Calculations on TaOs6Ir3 [R3m] with r2SCAN meta-GGA yield a ρ of 21.95 g/cm^3, an energy above the convex hull of competing phases of 68 meV/atom, a cohesive energy Ec of 8.04 eV/atom and a density of states at the Fermi level of 0.38 per eV per atom. Calculations on LaRuC [P4/nmm] (no spin) with DFT (PBE) yield a ρ of 7.09 g/cm^3, a cohesive energy Ec of 6.29 eV/atom and a density of states at the Fermi level of 1.05 per eV per atom. Calculations on Mn4FeIr [P4/mmm] with r2SCAN meta-GGA yield an E_f of -0.20 eV/atom. Calculations on CdGa4As4S [R3m] with r2SCAN meta-GGA yield a ρ of 5.17 g/cm^3, an energy above the convex hull of competing phases of 7 meV/atom and a cohesive energy Ec of 3.20 eV/atom. Calculations on CsRbPb2I6 [Fm-3m] with HSE06 hybrid DFT yield a computed Eg of 1.76 eV. With r2SCAN meta-GGA, we obtain for Ba6Ni5O15 [R32] an average volume per atom of 13.9 Å^3/atom. Calculations on sodium antimonate (NaSbO3) [Im-3] with r2SCAN meta-GGA yield an average volume per atom of 11.4 Å^3/atom. When NaSbO3 (R-3) is measured, the volume is 12.92 Å³/atom (diffraction). With r2SCAN meta-GGA, we obtain for Nd6Mn4P4O7 [P-4m2] an E_f of -2.46 eV/atom. Calculations on RbVO2 [I-42d] with r2SCAN+U yield an E_f of -2.14 eV/atom. Calculations on NaLuMnSc2F12 [P1] with r2SCAN meta-GGA yield an average volume per atom of 11.2 Å^3/atom. Calculations on GdBe2Si2 [I4/mmm] with r2SCAN meta-GGA yield a shear modulus G of 35.6 GPa and a modulus of elasticity of 95 GPa. Calculations on Ba3Hf2GeO9 [P-3m1] with r2SCANh yield a computed minimum direct band gap of 5.70 eV, a computed SOC-corrected band gap of 5.41 eV, a ρ of 8.09 g/cm^3 and an energy above the convex hull of competing phases of 34 meV/atom. With r2SCAN meta-GGA, we obtain for double perovskite BaLaMn2O6 an E_f of -2.82 eV/atom. With DFT (PBE), we obtain for Mn3Pd [Pm-3m] a ρ of 8.30 g/cm^3, an energy above the convex hull of competing phases of 140 meV/atom, a cohesive energy Ec of 3.86 eV/atom and a density of states at the Fermi level of 0.77 per eV per atom. With DFT (PBE), we obtain for Na2AuP [Cmcm] a ρ of 5.15 g/cm^3, an energy above the convex hull of competing phases of -88 meV/atom and a cohesive energy Ec of 2.67 eV/atom. With r2SCAN+U, we obtain for CaCrO2 [P4/mmm] a largest atomic magnetic moment of 2.74 μ_B, a saturation magnetization of 0.00 T and an energy gain of the FM state over the most stable alternative spin configuration of -373 meV per magnetic atom.